According to DFT (PBE), Fe9PtNi2 in P4/mmm has a near-Fermi-level density of states (DOS, window half-width ≈ 0.4 eV) of 0.908 states/eV per atom, a spin polarization near EF of -51.59 % and a maximum atom-resolved spin moment of 2.770 Bohr magnetons.
At the DFT (PBEsol) level, HfZrTiN3 in P-3m1 (P-3m1 order with 33% unlike pairs) shows a near-Fermi-level density of states (DOS, window half-width ≈ 0.4 eV) of 0.335 states/eV per atom and an energy relative to the P3m1 ordering of 0.736 meV/atom.
According to DFT (PBE), NbTi3O8 in C2/m (+2.4% biaxial strain in the (001) plane, other dimensions held) (remark: doubtful) has a near-Fermi-level density of states (DOS, window half-width ≈ 0.4 eV) of 0.376 states/eV per atom.
According to DFT (PBE), Hf2Zr5CN6 in Cm (+2.4% biaxial strain in the (001) plane, other dimensions held) has a near-Fermi-level density of states (DOS, window half-width ≈ 0.4 eV) of 0.303 states/eV per atom.
At the revTPSS level, cementite-type Pd3P shows a near-Fermi-level density of states (DOS, window half-width ≈ 0.4 eV) of 0.384 states/eV per atom.
At the DFT (PBEsol) level, Y2In3GaAs6 in Pmm2 (at 4 GPa) shows a near-Fermi-level density of states (DOS, window half-width ≈ 0.4 eV) of 0.352 states/eV per atom.
At the r2SCAN+D3(BJ) level, InB5N5P in P3m1 shows a near-Fermi-level density of states (DOS, window half-width ≈ 0.4 eV) of 0.264 states/eV per atom.
According to r2SCAN meta-GGA, Ti5S8 in C2/m (+1.2% biaxial strain in the (001) plane) has a near-Fermi-level density of states (DOS, window half-width ≈ 0.4 eV) of 0.554 states/eV per atom, an E(ε) − E(0) of 2.185 meV/atom and an average in-plane normal stress (+ tensile, − compressive) of 1.832 GPa.
According to rev-vdW-DF2, W4S3Te5 in Pm (+2% uniaxial strain along [010], other dimensions held) has a near-Fermi-level density of states (DOS, window half-width ≈ 0.4 eV) of 0.282 states/eV per atom, an E(ε) − E(0) of 4.353 meV/atom and a uniaxial stress (+ tensile, − compressive) of 2.845 GPa.
According to vdW-DF, Pd2PSb2Br in P2_1 has a near-Fermi-level density of states (DOS, window half-width ≈ 0.4 eV) of 0.375 states/eV per atom.
According to DFT-LDA, HfZr2WF12 in R-3m (+0.75% uniaxial strain along [1-100]) has a near-Fermi-level density of states (DOS, window half-width ≈ 0.4 eV) of 0.511 states/eV per atom, an E(ε) − E(0) of 0.143 meV/atom and a uniaxial stress (+ tensile, − compressive) of 0.376 GPa.
At the DFT (PBE) level, InGaTeSe in P2/m (+1.6% uniaxial strain along [001]) shows a near-Fermi-level density of states (DOS, window half-width ≈ 0.4 eV) of 0.388 states/eV per atom, an E(ε) − E(0) of 0.636 meV/atom and a uniaxial stress (+ tensile, − compressive) of 0.542 GPa.
At the r2SCAN meta-GGA level, MgCo6P4 in P-6m2 (+2% uniaxial strain along [0001], other dimensions held) shows a near-Fermi-level density of states (DOS, window half-width ≈ 0.4 eV) of 0.560 states/eV per atom, an E(ε) − E(0) of 4.365 meV/atom and a uniaxial stress (+ tensile, − compressive) of 6.330 GPa.
At the revPBE level, Nb2WVO8 in C2/m (+1.6% biaxial strain in the (100) plane, other dimensions held) (remark: not the ground state) shows a near-Fermi-level density of states (DOS, window half-width ≈ 0.4 eV) of 0.556 states/eV per atom, a spin polarization near EF of 13.35 % and a maximum atom-resolved spin moment of 2.008 Bohr magnetons.
According to DFT (PBEsol), Pb3HfNb2O9 in Cmmm (+2.4% biaxial strain in the (001) plane, other dimensions held) has a near-Fermi-level density of states (DOS, window half-width ≈ 0.4 eV) of 0.321 states/eV per atom and an average in-plane normal stress (+ tensile, − compressive) of 9.392 GPa.
At the TPSS level, Au7Ag3Sn2Bi3 in P3m1 (at 6 GPa) shows a near-Fermi-level density of states (DOS, window half-width ≈ 0.4 eV) of 0.338 states/eV per atom.
According to DFT (PBEsol), ZrTa2Mo3C6 in P2/m (+0.8% biaxial strain in the (001) plane) has a near-Fermi-level density of states (DOS, window half-width ≈ 0.4 eV) of 0.421 states/eV per atom, an E(ε) − E(0) of 2.486 meV/atom and an average in-plane normal stress (+ tensile, − compressive) of 4.585 GPa.
According to TPSS, Ta2WMoS8 in Pmm2 has a near-Fermi-level density of states (DOS, window half-width ≈ 0.4 eV) of 0.328 states/eV per atom.
At the DFT (PBE) level, GaAl2Sb3 in P-3m1 shows a near-Fermi-level density of states (DOS, window half-width ≈ 0.4 eV) of 0.550 states/eV per atom.
At the DFT (PBEsol) level, PtNi3 in R-3m (spins ferromagnetic) shows a near-Fermi-level density of states (DOS, window half-width ≈ 0.4 eV) of 1.484 states/eV per atom, a spin polarization near EF of -62.39 % and a maximum atom-resolved spin moment of 0.726 Bohr magnetons.
At the DFT (PBE) level, ZrNbN2 in Imma (-0.5% uniaxial strain along [100]) shows a near-Fermi-level density of states (DOS, window half-width ≈ 0.4 eV) of 0.389 states/eV per atom.
At the MS2 level, Hf2TiNb4N7 in Imm2 (+3.38% shear strain between [100] and [001]) shows a near-Fermi-level density of states (DOS, window half-width ≈ 0.4 eV) of 0.400 states/eV per atom.
At the DFT (PBE) level, ZrTiSiGe in Pm (+0.8% uniaxial strain along [010]) shows a near-Fermi-level density of states (DOS, window half-width ≈ 0.4 eV) of 0.403 states/eV per atom.
According to DFT-LDA, SrFeO2 in P4/mmm (spins alternating (001) planes) has a near-Fermi-level density of states (DOS, window half-width ≈ 0.4 eV) of 0.565 states/eV per atom, a maximum atom-resolved spin moment of 2.097 Bohr magnetons and an energy relative to the ferromagnetically initialized state of 94.09 meV per Fe atom. Experimentally, SrFeO2 (P4/mmm) has an ordered moment of 3.6 μB (for Fe, at 10 K, by neutron diffraction, on a powder).